{"formula": "TaC (tantalum carbide)", "sg": "P6₃/mmc", "xc": "PBE", "average volume per atom [Å3/atom]": 13.2, "observed": "TaC (Fm-3m): volume 11.04 Å³/atom (diffraction)"}
{"formula": "TaO₂ (tantalum oxide)", "sg": "I4₁/amd", "xc": "WC", "average volume per atom [Å3/atom]": 11.6, "observed": "TaO2 (I41/a): volume 11.31 Å³/atom (diffraction)"}
{"formula": "anti-CdCl2-type Cs₂O", "sg": "R3̄m", "case": "+2% biaxial strain in the (0001) plane", "xc": "AM05", "average volume per atom [Å3/atom]": 36.8, "observed": "unstrained Cs2O (R-3m): volume 33.10 Å³/atom (diffraction)"}
{"formula": "orthorhombic SiSe₂", "sg": "Ibam", "case": "-0.75% biaxial strain in the (001) plane", "xc": "r2SCAN+D3(BJ)", "average volume per atom [Å3/atom]": 27.6, "observed": "unstrained SiSe2 (Ibam): volume 28.25 Å³/atom (diffraction)"}
{"formula": "La-Co-In compound La₂CoIn₈", "sg": "P4/mmm", "xc": "PET-OMat-S (machine-learned potential)", "average volume per atom [Å3/atom]": 25.3}
{"formula": "trigonal K₃NaCr₂O₈", "xc": "SevenNet-0 (machine-learned potential)", "average volume per atom [Å3/atom]": 16.8, "observed": "volume 15.96 Å³/atom (diffraction)"}
{"formula": "Pt", "xc": "SCAN", "average volume per atom [Å3/atom]": 14.8, "observed": "volume 15.08 Å³/atom (diffraction)"}
{"formula": "NiAs-type PtBi", "sg": "P63/mmc", "xc": "SevenNet-0 (machine-learned potential)", "average volume per atom [Å3/atom]": 23.7, "observed": "volume 22.13 Å³/atom (diffraction)"}